DFT results

compound, symmetry, case, expt., method, remark, result
NdNiO2, "P4/mmm, No. 123", -, -, r²SCAN, 4f moments left out, magnetic moment per atom 0.00 Bohr magnetons per atom
Cu2ZnSiSeS3, "Pc, No. 7", temperature: 300, -, r²SCAN, -, "c-axis phonon thermal conductivity κph at T = 300 K (Boltzmann transport equation, r²SCAN meta-GGA) 5.99 W/(m·K)"
Ga2Te5, "I4/m, No. 87", -, "Ga2Te5 (I4/m): smallest direct gap = 1.36 eV (film, optical absorption corrected for scattering)", HSE06 with spin-orbit coupling, -, theoretical E_gap 1.44 eV
AgAlTe2, I-42d, temperature: 300, -, HSE06, -, "κL along the highest-κL direction (BTE, HSE06, 300 K) 2.01 W/(m·K); orientation-averaged phonon thermal conductivity at 300 K excluding phonon-isotope scattering (BTE with the HSE06 hybrid functional) 1.98 W/(m·K); relative contribution of four-phonon processes to the scattering of heat-carrying modes at 300 K, from the Boltzmann transport equation with HSE06 21.6 %; phonon mean free path at 50% cumulative lattice thermal conductivity at 300 K (BTE, HSE06) 88.0 nm; BTE-calculated a-axis lattice thermal conductivity κL at T = 300 K at the HSE06 level 2.01 W/(m·K); HSE06 phonon thermal conductivity in the b direction at 300 K from Boltzmann transport theory 2.01 W/(m·K)"